Simulation summary

Calculations on IrPt$_5$Cu$_4$ (P4/mmm) with PET-OMat-S (machine-learned potential) yield a volume of 14.1 Å3/atom. Calculations on Hf$_2$Zr$_3$N$_4$ (P-3m1) with r2SCAN meta-GGA yield a volume of 13.2 Å3/atom. With MEAM (force field), we obtain for CoPt7 (Fm-3m) (+2% biaxial strain in the (001) plane) a volume of 14.9 Å3/atom. With DFT (PBEsol), we obtain for ScSb$_2$ (P4/nmm) a volume of 24.0 Å3/atom. With HSE06 hybrid DFT, we obtain for Rb2CdGeTe4 (I-42m) a volume of 36.8 Å3/atom. With MACE-MPA-0 (machine-learned potential), we obtain for CoCu$_6$Al$_7$ (P2/m) a volume of 12.9 Å3/atom. In the lab, Cr (Im-3m) shows a volume of 11.99 Å³/atom (diffraction). With MS-PBEl, we obtain for Cr (Pm-3n) a volume of 11.3 Å3/atom. Calculations on TiWPt2Al4 (Pmm2) (-2% biaxial strain in the (001) plane) with DFT (PBEsol) yield a volume of 14.7 Å3/atom. Calculations on CsLiGeF6 (P312) with DFT (PBEsol) yield a volume of 16.7 Å3/atom. Calculations on BiSbSe$_3$ (P2$_1$/m) with AM05 yield a volume of 30.5 Å3/atom. With DFT-LDA, we obtain for Co$_2$FePd (P4/nmm) a volume of 11.4 Å3/atom. Calculations on Y$_3$MoS$_6$ (R-3) with DFT (PBEsol) (remark: not the ground state) yield a volume of 21.3 Å3/atom. Calculations on MnCu$_4$ZnInGa (P4/mmm) with DFT (PBEsol) yield a volume of 13.4 Å3/atom. Calculations on Ti$_2$Zr$_2$CN$_3$ (R-3m) with PET-MAD-S 1.6 (machine-learned potential) yield a volume of 11.1 Å3/atom. Calculations on Sn$_2$ZrO$_4$ (P4$_2$/mbc) with DFT (PBEsol) yield a volume of 17.2 Å3/atom. Calculations on Sc4AgCu2Zn (R-3m) with PET-MAD-S 1.6 (machine-learned potential) yield a volume of 18.2 Å3/atom.